First-principles data

Within r2SCAN+rVV10, Ho5 Pb1 Te4 in I4/m, No. 87 is found to have a shear modulus of 35 GPa and an elastic modulus of 90 GPa.

Within HSE06 hybrid DFT, Al2 Be1 N4 Si1 in I-42m, No. 121 is found to have a 300 K lattice thermal conductivity (LTC) along a from the Peierls–Boltzmann equation using HSE06 of 107.64 W/m·K, a lattice thermal conductivity along the b axis at room temperature from the Boltzmann transport equation with HSE06 of 107.64 W/m·K, a HSE06 lattice thermal conductivity κ_lat in the c direction at room temperature from the phonon Boltzmann equation of 126.63 W/m·K, a Λ50 at room temperature (phonon BTE, HSE06) of 135.8 nm, a mean lattice contribution to the thermal conductivity at room temperature with all elements monoisotopic (Boltzmann equation, HSE06) of 115.16 W/m·K and a relative contribution of four-phonon processes to the scattering of heat-carrying modes at room temperature, from the Boltzmann transport equation with HSE06 of 2.4 %.

wurtzite-stannite Cu2CdGeS4 was studied in DD-RSH-CAM with spin-orbit coupling, where its calculated band gap equals 2.2 eV. Measurements on Cu2CdGeS4 (Pmn21) find a band gap of 2.04 eV (powder, external quantum efficiency edge).

Ga2 Ge1 N4 Zn1 in Pmn21, No. 31 was studied in r2SCAN+rVV10, where its pressure coefficient of the mean refractive index equals -4.32 10⁻³ per GPa, its largest stress-optical coefficient equals 4.70 per TPa, its maximum M2 (longitudinal acoustic mode) equals 4.22 10⁻¹⁵ s³/kg and its highest value of the Brillouin figure n⁷p²/(ρv) equals 89.5 10⁻⁹ m² s/kg.

Bi1 Mg4 Ni1 in C2/c, No. 15 was studied in r2SCAN meta-GGA, where its density ρ equals 4.52 g/cm³, its energy relative to the most stable decomposition products equals 42 meV per atom, its cohesion energy equals 2.45 eV atom⁻¹ and its density of states at the Fermi level equals 0.37 per eV per atom.

Ca1 O8 V2 Zr1 in I-4m2, No. 119 was studied in DD-RSH-CAM with spin-orbit coupling, where its calculated difference between the lowest direct and fundamental band gaps (E_dir − Eg) in DD-RSH-CAM equals 0.00 eV.

The (151) surface of BaCd4Ge2 in Cmmm was studied in r2SCAN meta-GGA, where its surface energy equals 0.6 J/m2.

Nb1 O3 Sr1 in Pnma, No. 62 was studied in r2SCAN, harmonic, where its minimum optical phonon frequency at q = 0 (r2SCAN, imaginary given as negative) equals 55 1/cm, its max. phonon frequency at q = 0 (r2SCAN, without NAC) equals 727 1/cm, its lowest cell-doubling phonon frequency (r2SCAN, negative if imaginary) equals 62 1/cm, its softest unstable phonon frequency calculated with the r2SCAN functional (negative, or 0 if there is none) equals 0 1/cm, its highest phonon frequency calculated with r2SCAN equals 727 1/cm and its centre of gravity of the r²SCAN vibrational density of states equals 312 1/cm.